Computed values

* In$_3$CoBa [Pm$\bar{3}$m, #221], constrained to the BaRuIn$_3$ lattice: HSE06 hybrid DFT (remark: doubtful) magnetic moment per atom 0.39 μB/atom
* TiTa$_4$CN$_4$ [P3m1, #156]: LDA (VWN) magnetic moment per atom 0.00 μB/atom
* H$_4$NiO$_2$Br$_2$ [C2/m, #12]: PBEsol+U magnetic moment per atom 0.22 μB/atom
* Gd2BiO2 [I4/mmm], +2% biaxial strain in the (001) plane, other dimensions held: HSE06 hybrid DFT magnetic moment per atom 2.80 μB/atom
* Co$_2$MgSrSi$_2$ [P$\bar{3}$m1, #164]: DFT (PBEsol) magnetic moment per atom 0.03 μB/atom
* TiLaBN [P4/nmm, #129]: DFT-LDA magnetic moment per atom 0.00 μB/atom
* FeC$_2$N$_2$S$_2$ [C2/m, #12], under uniaxial strain of +1.5% in the [100] direction: DFT-LDA (remark: not the ground state) magnetic moment per atom 0.57 μB/atom
* Gd3GaO [Pm-3m], -3.6% uniaxial strain along [001]: HSE12s (remark: not the ground state) magnetic moment per atom 4.53 μB/atom
* Ru$_2$VSi [Fm$\bar{3}$m, #225], at 7.5 GPa: DFT-LDA (remark: not the ground state) magnetic moment per atom 0.14 μB/atom
* Ni$_3$PtO$_6$ [R3, #146]: HSE06 hybrid DFT magnetic moment per atom 0.00 μB/atom
* InMn [Pm$\bar{3}$m, #221]: DFT (PBEsol) (remark: not the ground state) magnetic moment per atom 0.00 μB/atom
* Cr$_2$La$_2$O$_3$S$_2$ [I4/mmm, #139]: HSE06 hybrid DFT (remark: not the ground state) magnetic moment per atom 0.89 μB/atom
* GaGd$_3$C [Pm$\bar{3}$m, #221]: DFT (PBEsol) magnetic moment per atom 4.24 μB/atom
* fct PtFe: r²SCAN+SOC magnetic moment per atom 1.77 μB/atom [measured: net moment 1.7 μB/atom]
* HfAuCoZn [F-43m]: r2SCAN meta-GGA (remark: not the ground state) magnetic moment per atom 0.45 μB/atom
* SnIrCoMn [Pmmm, #47]: DFT (PBEsol) magnetic moment per atom 1.15 μB/atom